Calculated properties

PBEsol predicts that BiPO4 in Cmcm has a theoretical bandgap of 3.8 eV. Experiment gives BiPO4 (P21/c) an optical gap of 3.8 eV (from a Tauc plot for an indirect gap, at an unstated temperature, by diffuse reflectance, on a powder).

PBE predicts that ZrNbC2 in R-3m has a theoretical bandgap of 0.0 eV.